First-principles data

Calculations on ScAlO3 perovskite (space group Pnma) with PBE0 yield an aggregate shear modulus of 131 GPa, an isotropic Young's modulus of 331 GPa, an aggregate Poisson's ratio of 0.260, an elastic modulus C11 of 467 GPa, an elastic modulus C12 of 160 GPa and an elastic modulus C13 of 139 GPa. In experiments on it, the shear modulus is 140 GPa (perovskite, isotropic aggregate).

With optB86b-vdW, we obtain for orthorhombic yttrium orthoaluminate an aggregate shear modulus of 120 GPa, an isotropic Young's modulus of 299 GPa, an aggregate Poisson's ratio of 0.248, an elastic modulus C11 of 300 GPa, an elastic modulus C12 of 127 GPa and an elastic modulus C13 of 122 GPa.

With optB86b-vdW, we obtain for gold (space group Fm-3m) an aggregate shear modulus of 21.1 GPa, an isotropic Young's modulus of 60.5 GPa, an aggregate Poisson's ratio of 0.436, an elastic modulus C11 of 172 GPa, an elastic modulus C12 of 149 GPa and an elastic modulus C13 of 149 GPa. As measured, it has a shear modulus of 27 GPa, a Young's modulus of 74.5 GPa (fcc), a Poisson's ratio of 0.42 (hard drawn), a C11 of 192.44 GPa (single crystal, 296.5 K) and a C12 of 157 GPa (single crystal, 298 K, adiabatic).

With r²SCAN+rVV10, we obtain for lithium (space group Im-3m) an aggregate shear modulus of 4.55 GPa, an isotropic Young's modulus of 12.2 GPa, an aggregate Poisson's ratio of 0.344, an elastic modulus C11 of 14.4 GPa, an elastic modulus C12 of 12.5 GPa and an elastic modulus C13 of 12.5 GPa. Experiment gives it a shear modulus of 4 GPa (298 K, Hill average of elastic constants measured by nanoindentation), a Young's modulus of 11.47 GPa (bcc, 83 K), a Poisson's ratio of 0.3734 (298 K, quasi-isotropic), a C11 of 13.5 GPa (cubic, single crystal, 298 K, adiabatic) and a C12 of 11.3 GPa (single crystal, 298 K).

Calculations on B1 titanium carbide with revPBE+D3 yield an aggregate shear modulus of 200 GPa, an isotropic Young's modulus of 481 GPa, an aggregate Poisson's ratio of 0.204, an elastic modulus C11 of 591 GPa, an elastic modulus C12 of 111 GPa and an elastic modulus C13 of 111 GPa. As measured, it has a shear modulus of 186 GPa (face centered cubic), a Young's modulus of 430 GPa (rocksalt), a Poisson's ratio of 0.19 (bulk value), a C11 of 500 GPa and a C12 of 113 GPa.

Calculations on orthorhombic perovskite samarium scandate with HSEsol yield an aggregate shear modulus of 94.1 GPa, an isotropic Young's modulus of 242 GPa, an aggregate Poisson's ratio of 0.285, an elastic modulus C11 of 332 GPa, an elastic modulus C12 of 129 GPa and an elastic modulus C13 of 141 GPa.

Calculations on 1T-titanium diselenide with BEEF-vdW yield an aggregate shear modulus of 13.8 GPa, an isotropic Young's modulus of 32.9 GPa, an aggregate Poisson's ratio of 0.190, an elastic modulus C11 of 92.1 GPa, an elastic modulus C12 of 18.1 GPa and an elastic modulus C13 of 2.0 GPa. As measured, TiSe2 (P-3m1) has a C11 of 120 GPa (trigonal, single crystal, inelastic neutron scattering) and a C12 of 42 GPa (trigonal, single crystal, inelastic neutron scattering).

Calculations on sodalite-type WAl6Ca4O16 (space group I-43m) with vdW-DF3-opt2 yield an aggregate shear modulus of 33.5 GPa, an isotropic Young's modulus of 88.8 GPa, an aggregate Poisson's ratio of 0.326, an elastic modulus C11 of 108 GPa, an elastic modulus C12 of 73.7 GPa and an elastic modulus C13 of 73.7 GPa.

With r²SCAN+D3, we obtain for AlTa2C MAX phase an aggregate shear modulus of 133 GPa, an isotropic Young's modulus of 331 GPa, an aggregate Poisson's ratio of 0.243, an elastic modulus C11 of 368 GPa, an elastic modulus C12 of 139 GPa and an elastic modulus C13 of 138 GPa. Experiment gives AlTa2C (P63/mmc) a shear modulus of 121 GPa (polycrystal, experiment), a Young's modulus of 292 GPa (polycrystal, experiment) and a Poisson's ratio of 0.2 (211 MAX phase).

With AM05, we obtain for alpha-lithium iridate (space group C2/m) an aggregate shear modulus of 59.8 GPa, an isotropic Young's modulus of 154 GPa, an aggregate Poisson's ratio of 0.292, an elastic modulus C11 of 234 GPa, an elastic modulus C12 of 92.3 GPa and an elastic modulus C13 of 75.8 GPa.

With BEEF-vdW, we obtain for wurtzite cadmium sulfide (space group P6_3mc) an aggregate shear modulus of 16.2 GPa, an isotropic Young's modulus of 43.8 GPa, an aggregate Poisson's ratio of 0.354, an elastic modulus C11 of 72.7 GPa, an elastic modulus C12 of 41.5 GPa and an elastic modulus C13 of 34.8 GPa. In experiments on it, the shear modulus is 15 GPa (hexagonal, polycrystal, 293 K), the Young's modulus is 45 GPa, the Poisson's ratio is 0.364 (isotropic average of measured elastic constants), the C11 is 90.7 GPa, the C12 is 53.34 GPa and the C13 is 47.3 GPa (greenockite, single crystal, 298 K).

With r²SCAN0, we obtain for bcc barium an aggregate shear modulus of 5.52 GPa, an isotropic Young's modulus of 13.7 GPa, an aggregate Poisson's ratio of 0.244, an elastic modulus C11 of 12.0 GPa, an elastic modulus C12 of 7.4 GPa and an elastic modulus C13 of 7.4 GPa. When it is measured, the shear modulus is 4.84 GPa, the Young's modulus is 12.8 GPa (bcc), the Poisson's ratio is 0.28 (bcc, polycrystal, derived from measured elastic moduli), the C11 is 12.6 GPa (single crystal) and the C12 is 8 GPa (single crystal).